Simulation summary

At the LDA level, neutral interstitial Nb in hexagonal Nb$_3$S$_4$ (space group P6$_3$/m, No. 176) (28 atoms per supercell) shows a density of states N(E) averaged over approximately E$_F$ ± 0.4 eV of 0.444 states/eV per atom.
At the PBEsol+D3 level, a neutral vacancy on the Ga sublattice (site 1 of 2) in defect chalcopyrite CdGa$_2$Se$_4$ (35 atoms per supercell) shows a largest local spin magnetic moment μ$_{spin}$ of 0.427 μ_B.
According to PBE, monoclinic NbVO$_5$ (space group Cc, No. 9) has a computed width of the largest electronic gap close to E$_F$ of 2.025 eV and a computed ε(lowest unoccupied) − ε(highest occupied) of 2.025 eV.
At the AM05 level, rhombohedral TiAlO3 (space group R3c, No. 161) shows a density of states N(E) averaged over approximately E$_F$ ± 0.4 eV of 0.503 states/eV per atom, a spin polarization near E$_F$ of 88.83 % and a largest local spin magnetic moment μ$_{spin}$ of 0.877 μ_B.
At the PBE level, the ThCr2Si2-type SrCo$_2$P$_2$(101) surface (space group I4/mmm, No. 139) (slab thickness = 10.6 Å) shows a net magnetic moment μ of 0.00 μB per atom.
At the HSE06@PBE level, neutral antisite Ga on the Al sublattice in monoclinic AlGa$_2$As$_3$ (space group Cm, No. 8) (36 atoms per supercell) shows a computed width of the largest electronic gap close to E$_F$ of 1.587 eV and a computed ε(lowest unoccupied) − ε(highest occupied) of 1.587 eV.
At the LDA level, the (0001) surface of Mn3Ga (space group P63/mmc) (8.1 Å film) shows a surface energy per unit area of 2.06 J/m^2.
According to PBEsol, the (0001) surface of Sc2O3 (space group R-3c) (9.6 Å film) has a conduction band minimum below the vacuum level of 3.95 eV.
According to PBE, the trigonal BaSrHgAs$_2$(11$\bar{2}$0) surface (space group P3m1, No. 156) (slab thickness = 9.2 Å) (remark: doubtful: it includes the strain energy of another functional's geometry) has a surface energy per unit area of 0.28 J/m^2.
According to rSCAN, a neutral vacancy on the Ga sublattice in wurtzite GaN (space group P6$_3$mc, No. 186) (36 atoms per supercell) has a total spin moment m$_s$ of the cell of 3 μ_B and a largest local spin magnetic moment μ$_{spin}$ of 0.271 μ_B.
At the vdW-DF-cx level, the orthorhombic Ta$_2$O$_5$(010) surface (space group Cmmm, No. 65) (slab thickness = 19.7 Å) (remark: doubtful: it includes the strain energy of another functional's geometry) shows a surface energy per unit area of 0.96 J/m^2.
At the PBE level, neutral antisite Hf on the Ti sublattice in orthorhombic HfTi$_2$N$_3$ (space group Immm, No. 71) (30 atoms per supercell) shows a mean radial displacement of the defect's first coordination shell (positive outward) of 0.027 angstrom and a greatest distance moved by any host atom of 0.052 angstrom.
At the PBEsol level, Fe incorporated on the Si sublattice (site 1 of 2) in tetragonal ScSi$_2$NbO$_8$ (space group I$\bar{4}$m2, No. 119) (1 out of 6) shows a computed ε(lowest unoccupied) − ε(highest occupied) of 0.000 eV.
According to PBEsol, Cd incorporated on the Ag sublattice (next to 9 Ag and 3 Sn) in trigonal Ag$_2$AuSn (space group P3m1, No. 156) (Cd doping level: 12.5%) has a lattice constant a of 3.062 angstrom, a cell parameter along the c axis of 9.430 angstrom, an average distance from the impurity site to the 12 nearest atoms of 3.046 angstrom and a ΔV/V (per-atom volumes) of 1.740 %.
According to HSE06, Ga2Te5 (space group I4/m) has a computed energy gap of 1.35 eV. As measured, Ga2Te5 (I4/m) has a smallest direct gap of 1.36 eV (film, optical absorption corrected for scattering).
At the PBE0@PBE level, a sheet of alpha-PbO (space group P4/nmm) (5 layers) shows a conduction band minimum below the vacuum level of 2.21 eV.
According to PBE, the (010) surface of IrPtSi2 (space group P21/m) (7.2 Å film) has a work function φ of 4.84 eV.
At the r²SCAN level, the hexagonal HfB$_2$(11$\bar{2}$0) surface (slab thickness = 7.8 Å) shows a density of states N(E) averaged over approximately E$_F$ ± 0.2 eV of 0.399 states/eV per atom.
According to PBE+D3(BJ), Bi5SbSeTe8 (space group Cm) has a formation energy per atom of -0.23 eV per atom.
According to PET-OMat-S (machine-learned potential), the (11-20) surface of In5As2Sb3 (space group R3m) (6.7 Å film) has a surface energy per unit area of 0.38 J/m^2.
According to PBE, S incorporated on the N sublattice in delta-TiN (1 out of 16) (remark: doubtful: it includes the strain energy of another functional's geometry) has an energy of substitution of 2.76 eV.
At the PBE level, tetragonal Nb$_4$CN$_4$ (space group I4/m, No. 87) shows a volume per atom of 11.6 Å³ per atom.
At the PBEsol level, a neutral vacancy on the Ga sublattice in trigonal In$_2$GaP$_3$ (space group P3m1, No. 156) (pure-element reservoirs, 24-atom supercell) (remark: doubtful) shows a defect formation energy of 3.98 eV.
At the PBE level, a slab model of the (100) surface of CoB (approximately 8 Å thick, with Ni on the outermost Co sites) shows a mean NN distance of 1.927 angstrom, a thickness d from the bottommost to the topmost atom of 6.778 angstrom and a nearest-neighbor distance between a substituted site and the rest of the film of 2.006 angstrom.